{"formula": "Ba2ZrTaO6", "sg": "P4/mmm", "xc": "GGA-PBEsol", "volume [Å³/atom]": 14.0}
{"formula": "Rb2AuCuS2", "sg": "C2/m", "xc": "HSE06", "volume [Å³/atom]": 33.0}
{"formula": "V7Cr", "sg": "I4/mmm", "xc": "LDA", "volume [Å³/atom]": 12.3}
{"formula": "Zr3TaC", "sg": "Pm-3m", "xc": "HISS", "volume [Å³/atom]": 18.7}
{"formula": "K3NaN4F2", "sg": "Cm", "xc": "r²SCAN", "volume [Å³/atom]": 16.8}
{"formula": "AlBNP", "sg": "P3m1", "case": "+0.75% biaxial strain in the (0001) plane", "xc": "r²SCAN", "volume [Å³/atom]": 11.6}
{"formula": "YNiHgSi2", "sg": "I-4m2", "xc": "r²SCAN", "volume [Å³/atom]": 17.3}
{"formula": "Cs2Cd2SnTe4", "sg": "C2/m", "case": "-1% uniaxial strain along [100]", "xc": "LDA", "volume [Å³/atom]": 34.4}
{"formula": "MgHg3SeTe3", "sg": "Cm", "xc": "AM05", "volume [Å³/atom]": 33.3}
{"formula": "InGa3AlP5", "sg": "R3m", "xc": "HSE06", "volume [Å³/atom]": 21.5}
{"formula": "K2BaTa2O7", "sg": "I4/mmm", "case": "at 4 GPa", "xc": "GGA-PBEsol", "volume [Å³/atom]": 14.1}
{"formula": "AsVO4", "sg": "I41/amd", "xc": "PET-OMAD-S (machine-learned potential)", "volume [Å³/atom]": 11.9}
{"formula": "ordered Sn0.5Si0.25Ge0.25", "sg": "Imm2", "xc": "HSE06", "volume [Å³/atom]": 27.8}
{"formula": "Sr2PbS3", "sg": "P-3m1", "xc": "r2SCAN+SOC", "volume [Å³/atom]": 27.4}
{"formula": "Rb5KSOTe", "sg": "P4mm", "xc": "mBEEF", "volume [Å³/atom]": 46.2}
{"formula": "Al7P2As3Sb2", "sg": "R3m", "case": "+1.5% biaxial strain in the (10-10) plane", "xc": "GGA-PBEsol", "volume [Å³/atom]": 24.3}
{"formula": "Fr2KBr3", "sg": "P-3m1", "xc": "GGA-PBEsol", "volume [Å³/atom]": 44.2}
{"formula": "Co2Ga3", "sg": "P-3m1", "xc": "SevenNet-l3i5 (machine-learned potential)", "volume [Å³/atom]": 13.9}
{"formula": "ordered Ge0.25Sn0.625Si0.125", "sg": "Cmm2", "xc": "GFN1-xTB (tight binding)", "remark": "doubtful: it relaxed to a cell whose proportions differ from the given one's by over 8%", "volume [Å³/atom]": 30.3}
{"formula": "orthorhombic RuB2", "case": "-0.5% biaxial strain in the (100) plane", "observed": "unstrained RuB2 (Pmmn): volume 8.97 Å³/atom (diffraction)", "xc": "r²SCAN", "volume [Å³/atom]": 8.9}
{"formula": "KBiS2", "sg": "R3m", "observed": "KBiS2 (R-3m): volume 27.18 Å³/atom (293 K, diffraction)", "xc": "GGA-PBEsol", "volume [Å³/atom]": 26.8}
{"formula": "SnCdSeTe", "sg": "P4mm", "xc": "HSE06", "volume [Å³/atom]": 28.3}
{"formula": "fluorite-type CoSi2", "sg": "Fm-3m", "observed": "volume 12.87 Å³/atom (diffraction)", "xc": "HISS", "volume [Å³/atom]": 12.2}
{"formula": "Sr2SnPbSi", "sg": "Pm", "xc": "GGA-PBEsol", "volume [Å³/atom]": 30.1}